DFT results

Compound & Space group & Case & Theory & Theoretical bandgap [eV] & observed \\
\hline
cubic ytterbium hexaboride & Pm3̄m & - & rVV10 & 0.00 & band gap = 0.32 eV (cubic hexaboride (CsCl-type arrangement), single crystal, 30 K, ARPES with K-dosing and non-parabolic dispersion fits) \\
altaite (lead telluride) & - & r2SCAN+rVV10 optimized structure & HISS & 1.26 & band gap = 0.3 eV (rock-salt) \\
InSb2Se4Br & C2/m & - & HSE06+D3 & 1.54 & band gap = 1.35 eV (UV-vis diffuse reflectance) \\
stannite copper cobalt tin sulfide & - & at the r2SCAN geometry & G0W0@r2SCAN & 0.99 & - \\
ZrW2O8 & P213 & on the r2SCAN structure & B3LYP & 5.52 & band gap = 4.0 eV (powder) \\
orthorhombic mercuric chloride & Pnma & - & r2SCAN-L & 2.94 & band gap = 4.4 eV \\
spinel CdIn2O4 & Fd-3m & - & B3LYP & 2.69 & - \\
rhombohedral chromia & R3̄c & - & PBE0 & 5.34 & band gap = 3.5 eV (eskolaite) \\
NaInO2 & R-3m & - & HSE06 & 3.59 & band gap = 3.9 eV (powder) \\
orthorhombic silicon phosphide & Cmc2₁ & r2SCAN+rVV10 optimized structure & QSGW & 2.31 & band gap = 1.71 eV \\
K2Te & Fm-3m & - & r2SCAN & 2.60 & - \\
Cs2MgSn3Se8 & P212121 & - & r2SCAN & 1.76 & band gap = 1.92 eV (orthorhombic) \\
FeTe2O5Br & P21/c & - & PBE0 & 3.58 & - \\
monoclinic sodium hexatitanate & C2/m & at the r2SCAN geometry & DD-RSH-CAM & 6.04 & band gap = 3.5 eV (powder) \\
monoclinic ClO₈Pb₂Se₂V & P2₁ & at the r2SCAN geometry & an optimally tuned hybrid with spin-orbit coupling & 3.04 & ClO8Pb2Se2V (monoclinic): band gap = 2.41 eV \\
orthorhombic Cs₃Cu₂I₅ & Pnma & - & revPBE+D3 & 2.63 & optical gap = 4.1 eV (300 K, lowest peak of the photoluminescence excitation spectrum) \\